Computed values

As measured, InSe (P63/mmc) has a band gap of 1.34 eV (as the energy of the lowest free exciton, at 17 K, by optical absorption, on a single crystal). We ran PBE0@PBE on Se-site S in β-indium monoselenide [#194] (site fraction 1/16) and found that its calculated max. energy gap near E_F is 1.767 eV and its calculated ε(lowest unoccupied) − ε(highest occupied) is 1.767 eV.
When Hf-site Ti (site 2 of 2) in ordered Hf₀.₇₅Zr₀.₂₅O₂ [#111] (site fraction 1/6) is calculated with HSE06, the calculated max. energy gap near E_F is 5.180 eV and the calculated ε(lowest unoccupied) − ε(highest occupied) is 5.180 eV.
As measured, WMoS2Se2 (alloy, P63/mmc) has an optical gap of 1.74 eV (nanostructure, UV-Vis absorbance). When neutral S on the W site in WMoS₂Se₂ [#156] (periodic cell with 24 atoms) is calculated with PBE, the calculated max. energy gap near E_F is 0.399 eV and the calculated ε(lowest unoccupied) − ε(highest occupied) is 0.000 eV.
When Sc-site Mg (site 1 of 2) in YSc₂InN₄ [#160] (biaxial ε_∥ = -2.4% on (0001), 25% Mg) is calculated with LDA, the calculated max. energy gap near E_F is 0.506 eV and the calculated ε(lowest unoccupied) − ε(highest occupied) is 0.000 eV.
As measured, SnO2 (rutile, P42/mnm) has a band gap of 3.8 eV (powder, UV-vis-NIR diffuse reflectance). When SnO2 [I4/m] is calculated with PBE0@PBE, the calculated max. energy gap near E_F is 4.281 eV and the calculated ε(lowest unoccupied) − ε(highest occupied) is 4.281 eV.
We ran PBE on neutral Nb on the Ta site in Li₂TaNbO₆ [#146] (periodic cell with 40 atoms) and found that its calculated max. energy gap near E_F is 4.043 eV and its calculated ε(lowest unoccupied) − ε(highest occupied) is 4.043 eV.
Measurements on SiO2 (phase not stated) find a band gap of 9.0 eV (indirect). We ran HSE06@PBE on α-cristobalite SiO2 [P41212] and found that its calculated max. energy gap near E_F is 7.526 eV and its calculated ε(lowest unoccupied) − ε(highest occupied) is 7.526 eV.
When Ga0.8Al0.2As (alloy, F-43m) is measured, the band gap is 1.76 eV (film, low temperature, -400 mV bias, photocurrent onset). When neutral Al on the Ga site (site 3 of 4) in ordered Ga₀.₈Al₀.₂As [#160] (periodic cell with 40 atoms) is calculated with PBEsol0, the calculated max. energy gap near E_F is 2.092 eV and the calculated ε(lowest unoccupied) − ε(highest occupied) is 2.092 eV.
When Sn₂PtS₆ [#164] is calculated with SCAN, the calculated max. energy gap near E_F is 0.846 eV and the calculated ε(lowest unoccupied) − ε(highest occupied) is 0.846 eV.
We ran LDA on a neutral vacancy on the Ga sublattice (site 2 of 3) in InGa₅N₆ [#146] (periodic cell with 24 atoms) and found that its calculated max. energy gap near E_F is 0.802 eV and its calculated ε(lowest unoccupied) − ε(highest occupied) is 0.148 eV.
When neutral Hf on the Zr site in HfTiZr₂O₈ [#121] (periodic cell with 48 atoms) is calculated with r2SCAN+rVV10, the calculated max. energy gap near E_F is 3.901 eV and the calculated ε(lowest unoccupied) − ε(highest occupied) is 3.901 eV.
Measurements on undoped LiBO2 (P21/c) find an optical gap of 7.56 eV (vacuum-UV transmission cutoff). When O-site Cl (4-fold site) in LiBO₂ (lithium metaborate) [#14] (site fraction 1/16) is calculated with HSE06@PBE, the calculated max. energy gap near E_F is 3.213 eV, the calculated ε(lowest unoccupied) − ε(highest occupied) is 2.475 eV, the net magnetic moment of the simulation cell (spin only) is 1 μ_B and the largest single-site spin moment (m_max) is 0.111 μ_B.